Simulation summary

MACE-MPA-0 (machine-learned potential) predicts that RuIr2Co2 (space group I4/mmm) (remark: without LO-TO splitting) has a highest optical phonon frequency at Γ of 218 cm⁻¹. PET-OMAD-S (machine-learned potential) gives Al5P3As2 (space group I-4m2) (remark: without LO-TO splitting) a highest optical phonon frequency at Γ of 452 cm⁻¹. EAM (force field) predicts that L10 NiFe (space group P4/mmm) (uniaxial strain ∥ [001]: +0.75%) (remark: without LO-TO splitting) has a highest optical phonon frequency at Γ of 503 cm⁻¹. RPBE gives hcp lithium (space group P6_3/mmc) ([11-20], [1-100] shear strain component = +5.4%) (remark: without LO-TO splitting) a highest optical phonon frequency at Γ of 322 cm⁻¹. PBE gives TlO4Cl (space group F-43m) (+2.25% biaxial strain in the (110) plane) (remark: without LO-TO splitting) a highest optical phonon frequency at Γ of 996 cm⁻¹. rigid-ion Morse (force field) predicts that ordered Ge0.5Sn0.5O2 (space group Cmmm) (uniaxial strain ∥ [010]: +3%) (remark: without LO-TO splitting) has a highest optical phonon frequency at Γ of 890 cm⁻¹. PET-OMat-S (machine-learned potential) gives scandium tantalate (space group C2/c) (remark: without LO-TO splitting) a highest optical phonon frequency at Γ of 795 cm⁻¹. MACE-MPA-0 (machine-learned potential) predicts that CoNiSn4 (space group P4/mmm) (remark: without LO-TO splitting) has a highest optical phonon frequency at Γ of 190 cm⁻¹. WC predicts that CaMg2Bi2 (space group P-3m1) (remark: without LO-TO splitting) has a highest optical phonon frequency at Γ of 231 cm⁻¹. Measurements on unstrained TiO2 (rutile, P42/mnm) find a highest zone-centre phonon of 826 cm⁻¹ (B2g, highest Raman-active mode). PBEsol predicts that titanium dioxide (space group Pnma) ([100], [010] shear strain component = +2.25%) (remark: without LO-TO splitting) has a highest optical phonon frequency at Γ of 1007 cm⁻¹. PET-OMAD-S (machine-learned potential) gives Ti2SiGe (space group P2/m) (+3% biaxial strain in the (001) plane, other dimensions held) (remark: without LO-TO splitting) a highest optical phonon frequency at Γ of 320 cm⁻¹. EAM (force field) predicts that PdPt4Ni3 (space group P4mm) (remark: without LO-TO splitting) has a highest optical phonon frequency at Γ of 246 cm⁻¹. In experiments on unstrained Sr2MgWO6 (I4/m), the highest zone-centre phonon is 857 cm⁻¹ (powder, Raman). PBE predicts that Sr2MgWO6 (space group I4/m) (-1% biaxial strain in the (001) plane) (remark: without LO-TO splitting) has a highest optical phonon frequency at Γ of 819 cm⁻¹. PBEsol predicts that Mg3SbBi (space group P3m1) (+0.8% equibiaxial strain in (0001)) (remark: without LO-TO splitting) has a highest optical phonon frequency at Γ of 237 cm⁻¹. As measured, ZnGeN2 (Pna21) has a highest zone-centre phonon of 785.9 cm⁻¹ (single crystal, polarized micro-Raman). PBEsol predicts that zinc germanium nitride (space group R3m) (remark: without LO-TO splitting) has a highest optical phonon frequency at Γ of 766 cm⁻¹. RPBE+D3 gives GaBP2 (space group P-4m2) (remark: without LO-TO splitting) a highest optical phonon frequency at Γ of 673 cm⁻¹.